Simulation summary

PBEsol predicts that K2SbNbO6 in P4/mmm (-0.8% biaxial strain in the (001) plane) has a cell volume per atom of 12.5 Å³/atom. rigid-ion Morse (force field) gives tetragonal zirconium oxide (uniaxial strain ε = +2% along [110]) (remark: doubtful) a cell volume per atom of 11.2 Å³/atom. As measured, unstrained ZrO2 (P42/nmc) has a volume of 11.13 Å³/atom (diffraction). PET-OMAD-S (machine-learned potential) gives SnSi<sub>4</sub>C<sub>5</sub> in Imm2 (-3% biaxial strain parallel to (001)) a cell volume per atom of 10.9 Å³/atom. SevenNet-0 (machine-learned potential) predicts that AlGaSc<sub>2</sub>O<sub>6</sub> in P-6m2 (-2.4% biaxial strain parallel to (11-20)) has a cell volume per atom of 10.7 Å³/atom. PBEsol predicts that TlAu<sub>2</sub>Y in Fm-3m has a cell volume per atom of 21.0 Å³/atom. LDA predicts that titanium disulphide in P6<sub>3</sub>/mmc has a cell volume per atom of 17.7 Å³/atom. In the lab, TiS2 (C2/m) shows a volume of 39.12 Å³/atom (diffraction). optB88-vdW predicts that SbTaCl<sub>8</sub> in Cmmm (at 1.5 gigapascals) has a cell volume per atom of 25.5 Å³/atom. PBEsol predicts that MnCdSSe in R3m has a cell volume per atom of 19.3 Å³/atom.